{"compound": "half-Heusler CoSbV", "method": "vdW-DF-cx", "maximum spin magnetic moment on a single atom [Bohr magnetons]": 1.163}
{"compound": "willemite-II Si3N4", "space_group": "I-43d", "system": "O substituting for N, 1 in 16", "method": "DFT-LDA", "remark": "doubtful", "total spin magnetic moment of the cell [Bohr magnetons]": 0.000, "maximum spin magnetic moment on a single atom [Bohr magnetons]": 0.000}
{"compound": "Li4Cd2PbSn", "space_group": "R-3m", "method": "GGA-PBE", "lattice constant a [angstrom]": 4.805, "c [angstrom]": 23.57}
{"compound": "CaCdSe8Y4", "space_group": "F-43m", "method": "r2SCAN meta-GGA", "density [g/cm³]": 4.536, "average distance from each atom to its closest neighbor [angstrom]": 2.773, "lattice constant a [angstrom]": 11.86, "Ca–neighbour distance averaged over the 4 closest atoms [angstrom]": 2.786, "Cd–neighbour distance averaged over the 4 closest atoms [angstrom]": 2.705}
{"compound": "Tl2WCl6", "space_group": "Fm-3m", "system": "(110) surface, 10.7 Å film", "method": "GGA-PBEsol", "remark": "doubtful: it includes the strain energy of another functional's geometry", "specific surface energy [J m-2]": 0.13}
{"compound": "AlAs2Ga2Sb", "space_group": "P3m1", "method": "r2SCAN meta-GGA", "mean atomic volume [Å^3/atom]": 24.8}
{"compound": "CoNi3Si8", "space_group": "P4/mmm", "method": "GGA-PBE", "lattice constant a [angstrom]": 3.828, "c [angstrom]": 10.81}
{"compound": "6R-tantalum(IV) sulfide", "system": "neutral vacant tantalum site (site 1 of 2), 24-atom supercell, S-rich conditions", "method": "r2SCAN meta-GGA", "remark": "doubtful: it includes the strain energy of another functional's geometry", "defect formation enthalpy ΔHf [eV]": 1.22}
{"compound": "ZrTaC2", "space_group": "R-3m", "system": "Y substituting for Zr, 1 in 7", "method": "GGA-PBE", "electronic density of states near the Fermi level (within about 0.4 eV) [states/eV per atom]": 0.275}
{"compound": "CuIrNiRu", "space_group": "Pmm2", "system": "(110) slab, 4.4 Å thin film", "method": "GGA-PBEsol", "remark": "doubtful: it includes the strain energy of another functional's geometry", "specific surface energy [J m-2]": 2.38}
{"compound": "AlInGa6N8", "space_group": "P1", "method": "SCAN", "calculated energy gap [eV]": 2.02}
{"compound": "α-germanium monoselenide", "space_group": "Pnma", "system": "ultrathin sheet, 2L", "expt.": "GeSe (orthorhombic (GeS-type, Pnma)): ionisation energy = 5.47 eV (photoemission)", "method": "rev-vdW-DF2", "ionization potential (IP) [eV]": 4.71}